Crystal, Space group, Case, Functional, Remark, Result, measured
anticotunnite Li2O, -, -0.5% uniaxial strain along [010], HISS, -, "calculated direct gap Eg,dir 8.660 eV", -
Ni5Pt, P2/m, -, optB86b-vdW, -, calculated bandgap 0.00 eV, -
Hf3GeO8, Immm, -, DFT (r2SCAN), without LO-TO splitting, highest Γ-point phonon frequency 823 cm-1, -
Rb3RhH6, Fm-3m, "-2.4% uniaxial strain along [110], other dimensions held", hybrid DFT (HSE06), -, "calculated direct gap Eg,dir 4.651 eV", -
ZrHf2Mg, P4mm, -, DFT (r2SCAN), -, "electronic density of states near the Fermi level (within about 0.2 eV) 0.896 states/eV per atom; mean Fermi speed 2.828 10⁵ m/s; intraband plasma frequency ωp (isotropic average) 3.760 eV; Drude ħω_p (ab-plane component) 3.956 eV; ωp ∥ c 3.335 eV; product of resistivity and electron mean free path, averaged over directions 13.35 10⁻¹⁶ Ω m²", -
Ti3La4O12, R-3, -, DD-RSH-CAM, -, "calculated direct gap Eg,dir 5.647 eV", "band gap = 3.9 eV (powder, diffuse reflectance)"
VZr2C2N, I4/mmm, -, DFT (PBEsol), without LO-TO splitting, highest Γ-point phonon frequency 695 cm-1, -
AlGa2N2As, P3m1, -, MACE-MPA-0 (machine-learned potential), -, E_form -0.46 eV per atom, -
Li3NbV2Co3Al3, Imm2, -, hybrid DFT (HSE06), -, density 5.484 g cm⁻³; mean nearest-neighbor separation 2.452 Å; a-axis lattice constant 4.074 Å; lattice parameter b 12.21 Å; unit-cell parameter c 5.764 Å; Nb–neighbour distance averaged over the 8 closest atoms 2.536 Å, -
CdCaF2Cl2, P2/m, -, LC-ωPBE, -, calculated bandgap 10.77 eV, -
In4NiIr, P4/mmm, -, OFR2, -, electronic density of states near the Fermi level (within about 0.2 eV) 0.466 states/eV per atom, -
AlGa5Sb6, P31m, -, DFT (PBEsol), -, elastic stiffness coefficient c44 24.43 GPa; Voigt-Reuss-Hill Poisson ratio ν_VRH 0.255; HV (empirical estimate) 4.559 GPa; longitudinal sound velocity vl (polycrystalline) 4.145 km s⁻¹; isotropic aggregate VS 2.375 km s⁻¹; Debye temperature ΘD from the average sound velocity 256.9 K, -